Calculated properties

Sr2SnSe4 (Ama2)
functional: r²SCAN
ρ: 4.68 g cm⁻³
E_compound − E_competing phases: 4 meV/atom
cohesive energy (E_coh): 3.95 eV/atom

LaRh3Zn2 (P6/mmm, No. 191)
functional: r²SCAN
ρ: 9.30 g cm⁻³
E_compound − E_competing phases: 15 meV/atom
cohesive energy (E_coh): 4.46 eV/atom
D(EF): 0.50 per eV per atom

Th3P4-type Th3Sb4
functional: r2SCAN+rVV10
volume: 29.9 A^3/atom
experimental value: volume 29.51 Å³/atom (diffraction)

SbSe2 (C2/m), atoms: as cut
functional: G₀W₀@r2SCAN
calculated QP gap at the G0W0 level: 1.02 eV

PdPt7 (Fm-3m, No. 225)
functional: r²SCAN
remark: the magnetic order is undecided
magnetic moment: 0.20 Bohr magnetons per atom

Ti6NbRh5 (Immm, No. 71), compare: mixture
functional: RPBE against the same mixture relaxed again
E_RPBE(compound) − E_RPBE(competing-phase mixture): -20 meV/atom

ZrSnNb2(PO4)6 (R3, No. 146), (01-12) slab
functional: r²SCAN
surface energy per unit area: 0.99 J/m2

2H-WSe2 (P63/mmc)
functional: optB88-vdW
interlayer sliding barrier: 2.44 meV/Å²
sliding barrier ΔE_slide (larger value if there are two inequivalent gaps): 2.44 meV/Å²